Crystal; Symmetry; System; Method; Remark; Result; measured
Sn2PbSi; R3m; -; DFT-PBEsol; -; energy of formation 0.2 eV per atom; -
InTe; Pm-3m; -; DFT-PBE; -; "density of states within about 0.2 eV of the Fermi level 0.671 states/eV per atom; mean Fermi velocity 7.112 10⁵ m/s"; -
Ga2AlNSb2; I-4m2, #119; (110) biaxial strain, ε = -2%; DFT-PBE; -; "density of states within about 0.2 eV of the Fermi level 0.302 states/eV per atom; energy relative to the unstrained cell 4.453 meV/atom; mean in-plane stress, positive in tension -1.615 GPa"; -
AuO2; P42/mnm, #136; -; PBE+D3(BJ); -; volume 12 Å³ per atom; -
Co2ZrSi2; I4/mmm, #139; -1.5% [001] uniaxial strain; DFT-PBEsol; -; mean transverse strain 0.461 %; -
PbSnO3; R32, #155; -; PBE+D3; doubtful: it includes the strain energy of another functional's geometry; energy of formation -1.2 eV per atom; -
Mg2AgPt; Fm-3m, #225; at 8 GPa; DFT-r2SCAN; -; volume 15 Å³ per atom; -
γ-InSe; R3m, #160; -; HSEsol; -; calculated smallest direct gap 0.895 eV; smallest direct gap = 1.35 eV (rhombohedral)
Cu2O; Pn-3m; -; DFT-HSE06; -; calculated band gap 2.1 eV; band gap = 2.17 eV (cuprite, single crystal, 1.2 K, optical absorption)
Fe2CoNi; P4/mmm; -; DFT-PBEsol; -; "lattice constant a 2.884 Å; lattice constant c 15.83 Å; density 8.673 g/cm³; mean distance to the nearest neighbour 2.426 Å; shortest distance from Fe to its first shell of neighbours 2.413 Å; longest distance from Fe to its first shell of neighbours 2.884 Å"; -
TiNiAl2; I4/mmm, #139; -; DFT-PBEsol; doubtful; energy of formation -0.3 eV per atom; -
CdI2-type PdTe2; -; -; PET-MAD-S 1.6 (machine-learned potential); -; lowest optical phonon at the zone centre (negative if imaginary) 79.58 cm⁻¹; -
Zr2TiMoN4; I-4m2, #119; (001) biaxial strain, ε = +2%; AM05; -; density of states within about 0.2 eV of the Fermi level 0.585 states/eV per atom; -
FeNi5O6; C2/m, #12; ε_biax = +2% in the (001) plane, all other strains zero; DFT-PBE; "not the ground state; doubtful"; net moment 1.2 μB per atom; -
Ba2TiMoO6; P4/mmm, #123; under uniaxial strain of -3.6% in the [110] direction, other dimensions fixed; DFT-PBEsol; doubtful; energy relative to the unstrained cell 19.55 meV/atom; -
HgCdSeTe; Pm; -; SCAN; doubtful: it includes the strain energy of another functional's geometry; energy relative to the Pmm2 order -1.815 meV/atom; -